DFT results

* Ba2CoAuN [P4/mmm], +1% biaxial strain in the (001) plane: r2SCAN density of states within about 0.2 eV of the Fermi level 0.457 states/eV per atom, mean in-plane stress, positive in tension 1.320 GPa
* intermetallic TaAu5 [Cmmm, #65]: SCAN+rVV10 formation energy 0.00 eV/atom
* beta-cobalt metal: LDA elastic constant C12 212.2 GPa, elastic constant C44 181.7 GPa, largest spin moment on one atom 1.554 μB, Poisson's ratio (Hill average) 0.292, longitudinal speed of sound in a polycrystal 6.654 km/s, transverse speed of sound in a polycrystal 3.606 km/s [measured: C12 = 160 GPa (298 K), C44 = 92 GPa (298 K), Poisson's ratio = 0.337 (β (fcc), 298 K); Co (P63/mmc): longitudinal speed of sound = 5.73 km/s (polycrystal), transverse speed of sound = 3.1 km/s (293 K); Co (cubic close-packed (fcc), nanocrystalline, Fm-3m): ordered moment = 1.8 μB (film, 21.6 nm, for Co, 300 K, SQUID magnetometry)]
* ordered Zn0.5Hg0.5S [P21/m, #11], lattice fixed to that of CdHgS2: HSE06 calculated band gap 1.87 eV
* intermetallic NbAl6 [C2/m, #12]: HSE06 density of states within about 0.2 eV of the Fermi level 0.321 states/eV per atom, shear modulus (Hill average) 54.75 GPa, Young's modulus (Hill average) 138.8 GPa, Poisson's ratio (Hill average) 0.268, longitudinal speed of sound in a polycrystal 6.875 km/s, transverse speed of sound in a polycrystal 3.872 km/s
* ScCo2TaO6 (scandium cobalt tantalum oxide) [R3, #146]: PBEsol (remark: doubtful: the cells may be in different spin or electronic states, so their differences needn't come from the stated change) shear modulus (Hill average) 65.92 GPa, Young's modulus (Hill average) 177.1 GPa, elastic constant C11 258.7 GPa, elastic constant C12 128.9 GPa, elastic constant C13 158.5 GPa, elastic constant C33 300.4 GPa
* ilmenite-type magnesium metagermanate [R-3, #148], under uniaxial strain of -1% in the [1-100] direction: optPBE-vdW electron effective mass 0.34 m_e
* BaCrSe3 (barium chromium selenide) [Pm-3m, #221], lattice fixed to that of BaMoSe3: AM05 density of states within about 0.2 eV of the Fermi level 1.107 states/eV per atom, spin polarisation near the Fermi level 70.93 %, largest spin moment on one atom 2.769 μB
* Co21Ga2B6 (cobalt gallium boride) [Fm-3m, #225], under 8 GPa pressure: PBEsol density of states within about 0.4 eV of the Fermi level 1.185 states/eV per atom, spin polarisation near the Fermi level -34.04 %, largest spin moment on one atom 1.428 μB
* InGaO3 (indium gallium oxide) [C2/c, #15]: PBEsol (remark: doubtful) hole mass (harmonic mean over directions) 2.320 m_e
* AgAlGeO4 [I-4], -1.2% biaxial strain in the (001) plane: DD-PBE0 calculated band gap 3.20 eV
* intermetallic Mn14CrCo [P4/mmm, #123], under 8 GPa pressure: r2SCAN change in volume -2.467 %